Formula & Space group & System & Theory & Remark & Result & experiment \\
\hline
HfSeTe & - & two-dimensional crystal & HSEsol & - & electron affinity 4.7 eV & - \\
Pt$_{6}$FeMn & P4/mmm, No. 123 & - & DFT (PBE) & - & volume 15 Å³/atom & - \\
Pb$_{3}$PtP$_{2}$ & P1, No. 1 & - & DFT (PBE) & - & density of states within about 0.4 eV of the Fermi level 0.393 states/eV per atom & - \\
Al2AsBi & P-4m2 & - & DFT (r2SCAN) & - & volume 27 Å³/atom & - \\
AlGa$_{4}$InSb$_{6}$ & P3m1, No. 156 & - & rSCAN & doubtful: the gap is so narrow that the bands may be crossed or inverted & calculated smallest direct gap 0.132 eV & - \\
ZrSiO$_{4}$ & F$\bar{4}$3m, No. 216 & (110) plane strained biaxially by -1.5%, remaining dimensions unchanged & DFT (PBEsol) & - & lowest optical phonon at the zone centre (negative if imaginary) -96.53 cm⁻¹ & - \\
cubic TiBaO$_{3}$ & Pm$\bar{3}$m, No. 221 & -0.75% equibiaxial strain in (001) & optB88-vdW & - & volume 13 Å³/atom & unstrained TiBaO3 (Pm-3m): volume = 13.61 Å³/atom (diffraction) \\
ordered MoSe$_{1.5}$Te$_{0.5}$ & P3m1, No. 156 & -1.5% equibiaxial strain in (0001) & DFT (LDA) & - & hole mass (harmonic mean over directions) 1.580 m_e; energy relative to the unstrained cell 6.715 meV/atom; mean in-plane stress, positive in tension -3.439 GPa & - \\
CsI & Fm-3m & - & PBE+D3(BJ) & - & static dielectric constant 5 & CsI (Pm-3m): static permittivity = 6.31 (298 K, at 1.6 kHz) \\
ordered Al$_{0.5}$Ga$_{0.5}$P & P3m1, No. 156 & under an applied pressure of 6 GPa & MACE-MPA-0 (machine-learned potential) & - & volume 20 Å³/atom & - \\
MoTiS$_{2}$Se$_{2}$ & P3m1, No. 156 & -1.5% axial strain along [1$\bar{1}$00] at fixed cross-section & vdW-DF-cx & doubtful & density of states within about 0.2 eV of the Fermi level 0.217 states/eV per atom & - \\
BaSrCaMgSi2O8 & P3m1 & +3% uniaxial strain along [0001] & DFT (PBE) & - & lattice constant a 5.498 Å; lattice constant c 7.188 Å; density 4.179 g/cm³; mean distance to the nearest neighbour 1.868 Å; shortest distance from Si to its first shell of neighbours 1.622 Å; longest distance from Si to its first shell of neighbours 1.658 Å & - \\
ordered Hf$_{0.5}$Ti$_{0.5}$N & P4/mmm, No. 123 & +1% equibiaxial strain in (100) & PET-OMat-S (machine-learned potential) & - & volume 11 Å³/atom & - \\
Al$_{2}$B$_{4}$N$_{5}$As & Amm2, No. 38 & - & r2SCAN+rVV10 & doubtful & density of states within about 0.4 eV of the Fermi level 0.139 states/eV per atom & - \\
TlZnGe & P6$_{3}$mc, No. 186 & - & PW91 & - & volume 27 Å³/atom & - \\
Al$_{2}$Sc$_{2}$InYN$_{6}$ & C2, No. 5 & -1.6% [010] uniaxial strain & PET-OMAD-S (machine-learned potential) & - & energy relative to the unstrained cell 3.283 meV/atom; uniaxial stress, positive in tension -5.930 GPa & - \\
Si2GeSn & Cm & -1.2% uniaxial strain along [100] & DFT (LDA) & - & density of states within about 0.4 eV of the Fermi level 0.126 states/eV per atom; energy relative to the unstrained cell 1.292 meV/atom; uniaxial stress, positive in tension -1.424 GPa & - \\
ordered Sr$_{0.5}$Ba$_{0.5}$HfO$_{3}$ & P4/mmm, No. 123 & - & DFT (PBE) & - & mean electron effective mass 0.49 m_e & - \\
ordered Hf$_{0.8}$Zr$_{0.2}$N & R$\bar{3}$m, No. 166 & +1% equibiaxial strain in (010) & DFT (PBEsol) & - & lattice constant c 39.41 Å; density 12.56 g/cm³; mean distance to the nearest neighbour 2.244 Å; shortest distance from Hf to its first shell of neighbours 2.223 Å; longest distance from Hf to its first shell of neighbours 2.276 Å; strain normal to the (010) plane -0.662 % & - \\
Sc3GaAlN5 & I4mm & +1.5% biaxial strain in the (001) plane & WC & doubtful: the gap is so narrow that the bands may be inverted & hole mass (harmonic mean over directions) 0.312 m_e & - \\
ordered BaZr$_{0.5}$Ti$_{0.5}$O$_{3}$ & P4/mmm, No. 123 & - & DFT (PBE) & - & formation energy -3.2 eV/atom & - \\
Fe4Ta2O9 & P-3c1 & - & DFT (PBE) & - & density of states within about 0.4 eV of the Fermi level 0.533 states/eV per atom; spin polarisation near the Fermi level -99.85 %; largest spin moment on one atom 3.600 μB & - \\
ordered Sn$_{0.1875}$Si$_{0.3125}$Ge$_{0.5}$ & Cm, No. 8 & ordered, space group Cm, 29% unlike pairs & PET-OMat-S (machine-learned potential) & - & volume 25 Å³/atom & - \\
ordered In$_{0.5}$Ga$_{0.5}$S & P6$_{3}$mc, No. 186 & - & PBE+D3(BJ) & - & formation energy -0.6 eV/atom & - \\